DFT results

According to HSE06, BaMo₂O₈Sr in #6 (-1.6% biaxial strain in the (100) plane) has a unit-cell parameter a of 4.707 Å, a cell length b of 5.762 Å, a unit-cell parameter c of 7.376 Å, a density of 4.543 g/cc, an average nearest-neighbor distance of 1.877 Å and a distance from molybdenum to the closest atom in its first coordination shell of 1.736 Å.
Measurements on PTa (I41md) find a = 3.32, c = 11.34 Å (body-centred tetragonal, non-centrosymmetric, single crystal, 300 K, x-ray diffraction) and a density of 11.1 g/cm³. At the r²SCAN level, PTa in #109 shows a unit-cell parameter a of 3.322 Å, a unit-cell parameter c of 11.41 Å, a density of 11.18 g/cc, an average nearest-neighbor distance of 2.525 Å, a distance from tantalum to the closest atom in its first coordination shell of 2.525 Å and a longest Ta bond length in the first coordination shell of 2.534 Å.
According to r²SCAN, MgPb₃S₅Sn in #160 has a unit-cell parameter a of 4.080 Å, a unit-cell parameter c of 50.81 Å, a density of 6.290 g/cc and an average nearest-neighbor distance of 2.867 Å.
According to r²SCAN, AsCa₂I in #160 has a unit-cell parameter a of 4.350 Å, a unit-cell parameter c of 23.22 Å, a density of 3.691 g/cc and an average nearest-neighbor distance of 3.032 Å.
Experimentally, BFe (Pnma) has a density of 6.706 g/cm³ (X-ray). According to r²SCAN, BFe in #187 has a unit-cell parameter a of 2.632 Å, a unit-cell parameter c of 2.674 Å, a density of 6.902 g/cc, an average nearest-neighbor distance of 2.024 Å, a distance from iron to the closest atom in its first coordination shell of 2.024 Å and a longest Fe bond length in the first coordination shell of 2.024 Å.
At the r²SCAN level, MgYCo4 in F-43m shows a unit-cell parameter a of 7.019 Å, a density of 6.703 g/cc and an average nearest-neighbor distance of 2.623 Å.
According to r²SCAN, Br₂PSbSr₄ in #119 (at 4 GPa) has a unit-cell parameter a of 6.215 Å, a unit-cell parameter c of 12.71 Å, a density of 4.485 g/cc, an average nearest-neighbor distance of 3.036 Å, a distance from bromine to the closest atom in its first coordination shell of 3.108 Å and a longest Br bond length in the first coordination shell of 3.217 Å.
According to HSE06, Au₃KNa₂P₂ in #166 has a unit-cell parameter a of 5.929 Å, a unit-cell parameter c of 18.78 Å, a density of 6.429 g/cc, an average nearest-neighbor distance of 2.673 Å and a mean bond length at the P site for 3-fold coordination of 2.408 Å.
At the r²SCAN level, GaInTe in #156 (-1% uniaxial strain along [0001]) shows a unit-cell parameter a of 4.248 Å, a unit-cell parameter c of 5.272 Å, a density of 6.292 g/cc, an average nearest-neighbor distance of 2.944 Å, a distance from indium to the closest atom in its first coordination shell of 2.995 Å and a longest In bond length in the first coordination shell of 3.146 Å.
As measured, AlH3 (R-3c) has a = 4.449, c = 11.804 Å (powder) and a density of 1.48 g/cm³. At the r²SCAN level, AlH3 in R-3c shows a unit-cell parameter a of 4.418 Å, a unit-cell parameter c of 11.74 Å, a density of 1.506 g/cc, an average nearest-neighbor distance of 1.705 Å and a mean bond length at the H site for 2-fold coordination of 1.705 Å.
At the r²SCAN level, Mg₂OS in #59 (at 2 GPa) shows a unit-cell parameter a of 3.489 Å, a cell length b of 3.970 Å, a unit-cell parameter c of 7.804 Å, a density of 2.970 g/cc, an average nearest-neighbor distance of 2.132 Å and a distance from sulfur to the closest atom in its first coordination shell of 2.520 Å.
According to r²SCAN, Hg₃MgS₂Te₂ in #6 (-0.8% biaxial strain in the (001) plane) has a unit-cell parameter a of 7.132 Å, a cell length b of 4.372 Å, a unit-cell parameter c of 7.618 Å, a density of 6.609 g/cc, an average nearest-neighbor distance of 2.580 Å and a distance from magnesium to the closest atom in its first coordination shell of 2.429 Å.
At the r²SCAN level, NiAuAgIn2 in P3m1 shows a unit-cell parameter a of 4.453 Å, a unit-cell parameter c of 5.532 Å, a density of 10.37 g/cc and an average nearest-neighbor distance of 2.684 Å.
According to r²SCAN, Mg₄O₇Zn₃ in #139 (-3% biaxial strain in the (001) plane) has a unit-cell parameter a of 2.900 Å, a unit-cell parameter c of 30.54 Å, a density of 5.239 g/cc, an average nearest-neighbor distance of 2.051 Å, a distance from zinc to the closest atom in its first coordination shell of 2.051 Å and a longest Zn bond length in the first coordination shell of 2.261 Å.
At the r²SCAN level, AgCuS₆Sc₂Sn₂ in #8 (-1% uniaxial strain along [100]) shows a unit-cell parameter a of 13.38 Å, a cell length b of 3.799 Å, a unit-cell parameter c of 10.16 Å, a density of 4.443 g/cc, an average nearest-neighbor distance of 2.441 Å and a distance from copper to the closest atom in its first coordination shell of 2.279 Å.
At the r²SCAN level, BaO₄Sr₃ in #221 (at 2 GPa) shows a unit-cell parameter a of 5.239 Å, a density of 5.359 g/cc, an average nearest-neighbor distance of 2.620 Å, a distance from strontium to the closest atom in its first coordination shell of 2.620 Å, a longest Sr bond length in the first coordination shell of 2.620 Å and a volumetric change of -2.141 %.
According to HSE06, CsGeI₆Sb in #149 (at 1 GPa) has a unit-cell parameter a of 7.739 Å, a unit-cell parameter c of 7.983 Å, a density of 4.367 g/cc, an average nearest-neighbor distance of 3.067 Å, a distance from antimony to the closest atom in its first coordination shell of 3.008 Å and a longest Sb bond length in the first coordination shell of 3.008 Å.
According to r²SCAN, Zn2Sn2AsBiSb2 in C2 has a unit-cell parameter a of 13.97 Å, a cell length b of 6.245 Å, a unit-cell parameter c of 6.265 Å, a density of 6.079 g/cc, an average nearest-neighbor distance of 2.592 Å and a lattice angle β of the conventional cell of 116.5 deg.
At the r²SCAN level, Al₄N₅Sc in #119 shows a unit-cell parameter a of 3.154 Å, a unit-cell parameter c of 22.45 Å, a density of 3.314 g/cc and an average nearest-neighbor distance of 1.921 Å.
At the GGA-PBEsol level, C₂Ge₅Sn in #35 shows a unit-cell parameter a of 7.174 Å, a cell length b of 7.444 Å, a unit-cell parameter c of 5.386 Å, a density of 5.840 g/cc, an average nearest-neighbor distance of 2.182 Å and a distance from germanium to the closest atom in its first coordination shell of 2.084 Å.
According to HSE06, K2AgIrCl6 in P-3m1 has a unit-cell parameter a of 6.977 Å, a unit-cell parameter c of 6.878 Å, a density of 3.384 g/cc, an average nearest-neighbor distance of 2.577 Å, a distance from chlorine to the closest atom in its first coordination shell of 2.354 Å and a longest Cl bond length in the first coordination shell of 2.354 Å.
In experiments on PSi (Cmc21) at ambient pressure, the density is 2.4 g/cm³ (powder). At the r2SCAN+D3(BJ) level, PSi in #160 (at 2 GPa) shows a unit-cell parameter a of 3.483 Å, a unit-cell parameter c of 21.98 Å, a density of 2.549 g/cc, an average nearest-neighbor distance of 2.243 Å, a distance from phosphorus to the closest atom in its first coordination shell of 2.242 Å and a longest P bond length in the first coordination shell of 2.243 Å.
According to r2SCAN+D3(BJ), TaWS2Se2 in P3m1 has a unit-cell parameter a of 3.308 Å, a unit-cell parameter c of 12.65 Å, a density of 8.129 g/cc and an average nearest-neighbor distance of 2.476 Å.
According to GGA-PBEsol, Nb2Cu in P4/nmm has a unit-cell parameter a of 3.242 Å, a unit-cell parameter c of 8.957 Å, a density of 8.797 g/cc, an average nearest-neighbor distance of 2.682 Å and a mean bond length at the Cu site for 9-fold coordination of 2.650 Å.
As measured, CuMgSn (F-43m) has a = 6.22 Å. At the r²SCAN level, CuMgSn in #216 shows a unit-cell parameter a of 6.179 Å, a density of 5.816 g/cc and an average nearest-neighbor distance of 2.675 Å.
According to HSE06, CdMgS₃Zn in #160 has a unit-cell parameter a of 4.001 Å, a unit-cell parameter c of 29.46 Å, a density of 3.638 g/cc and an average nearest-neighbor distance of 2.418 Å.
According to r²SCAN, Mg2TaN3 in Cmc21 has a unit-cell parameter a of 10.12 Å, a cell length b of 5.941 Å, a unit-cell parameter c of 5.257 Å, a density of 5.705 g/cc, an average nearest-neighbor distance of 1.974 Å and a mean bond length at the Ta site for 4-fold coordination of 1.947 Å.
At the r²SCAN level, F₂HNa₃ in #71 shows a unit-cell parameter a of 3.291 Å, a cell length b of 4.642 Å, a unit-cell parameter c of 9.869 Å, a density of 2.379 g/cc and an average nearest-neighbor distance of 2.305 Å.
Experiment gives KNbO3 (orthorhombic perovskite, Amm2) a = 3.973 Å (ceramic, 300 K, powder XRD, on the paper's own axes). Experiment gives unstrained KNbO3 (rhombic, Amm2) a density of 4.64 g/cm³. At the r²SCAN level, KNbO₃ in #38 (+0.8% biaxial strain in the (010) plane) shows a unit-cell parameter a of 3.998 Å, a cell length b of 5.691 Å, a unit-cell parameter c of 5.788 Å, a density of 4.540 g/cc, an average nearest-neighbor distance of 2.078 Å and a distance from oxygen to the closest atom in its first coordination shell of 1.871 Å.
According to r²SCAN, Ba₂Bi₂Mg in #36 has a unit-cell parameter a of 5.013 Å, a cell length b of 18.75 Å, a unit-cell parameter c of 8.641 Å, a density of 5.863 g/cc, an average nearest-neighbor distance of 3.201 Å and a mean bond length at the Mg site for 4-fold coordination of 3.049 Å.
Experimentally, Se3Ta2 (P21/m) has a = 6.495, b = 3.408, c = 9.206 Å (cell quoted from ICSD 42982, on the paper's own axes) and a density of 10.04 g/cm³ (Mo2S3 type, X-ray density, X-ray diffraction). At the r²SCAN level, Se₃Ta₂ in #11 shows a unit-cell parameter a of 6.614 Å, a cell length b of 3.425 Å, a unit-cell parameter c of 9.271 Å, a density of 9.778 g/cc, an average nearest-neighbor distance of 2.574 Å and a lattice angle β of the conventional cell of 104.4 deg.
At the r²SCAN level, CHfSbZr in #186 shows a unit-cell parameter a of 3.442 Å, a unit-cell parameter c of 13.79 Å, a density of 9.470 g/cc and an average nearest-neighbor distance of 2.484 Å.